Calculated properties

Compound; Symmetry; System; lab value; Method; Mean atomic volume [Å3/atom]
tetragonal SrMnGe; P4/nmm, No. 129; -; volume = 24.24 Å³/atom (diffraction); DFT-PBE; 23.8
tetragonal LiBSe2; I-42d, No. 122; -; -; DFT-r2SCAN; 17.8
rhombohedral CsAu3S2; R-3m, No. 166; -; CsAu3S2 (P-3m1): volume = 28.11 Å³/atom (diffraction); HSEsol; 32.7
monoclinic diarsenic pentoxide; C2/c, No. 15; -; As2O5 (P212121): volume = 12.07 Å³/atom (diffraction); DFT-r2SCAN; 11.4
tetragonal LiNiP; P4/nmm, No. 129; spin polarisation off; -; DFT-r2SCAN; 13.3
orthorhombic CaYCrO4; Cmc2_1, No. 36; -; -; r2SCAN+U; 12.0
orthorhombic K2RhTe2; Immm, No. 71; -; -; r2SCAN+rVV10; 31.7
cubic Ta4Ir7Si6; Im-3m, No. 229; spin polarisation off; -; DFT-PBE; 15.0
LiMnF4; P2/c; -; -; DFT-r2SCAN; 10.7
tetragonal V2B; I4/m, No. 87; spin polarisation off; -; DFT-PBE; 10.6
tetragonal CaIrSi; P4/nmm, No. 129; -; -; r2SCAN+rVV10; 19.4
cubic AgCu3ZrTe4; P-43m, No. 215; -; -; DFT-r2SCAN; 27.0
orthorhombic MnHPO4·H2O; Ama2, No. 40; -; -; DFT-PBEsol; 9.7
cubic RbCr2F6; Fm-3m, No. 225; -; -; DFT-r2SCAN; 14.3
tetragonal LaRuGe3; I4mm, No. 107; -; -; DFT-r2SCAN; 19.9
zircon-type NpSiO4; -; -; -; DFT-PBE; 12.9